KInO2 (P-3m1, No. 164)
functional: r²SCAN
remark: doubtful
hole effective mass (harmonic mean over directions): 1.568 m_e

4H-silver (P63/mmc, No. 194), +2% biaxial strain in the (0001) plane
functional: r2SCAN-L
mean atomic volume: 18 Å3/atom
lab value: unstrained Ag (P63/mmc): volume 18.04 Å³/atom (diffraction)

Ti2WIn (P4/mmm), +3% uniaxial strain along [110], other dimensions held
functional: GGA-PBEsol
remark: without LO-TO splitting
highest phonon wavenumber at q = 0 (without LO–TO splitting): 282 1/cm

Rb2Pd3Se4 (Fmmm)
functional: HISS
calculated band-gap energy: 2.0 eV